First-principles data

| Formula | Symmetry | System | experiment | Theory | Atomic volume [A^3/atom] |
|---|---|---|---|---|---|
| hexagonal delafossite ScCuO2 | - | -2% strain applied along the [1-100] axis | unstrained ScCuO2 (P63/mmc): volume = 12.78 Å³/atom (200 K, diffraction) | DFT-PBEsol | 12.4 |
| LaMoN3 | P21/m | - | - | DFT-r2SCAN | 16.9 |
| V5Ir | Cmmm | - | - | DFT (LDA) | 12.7 |
| Ti2VSi3 | Amm2 | - | - | DFT-r2SCAN | 13.9 |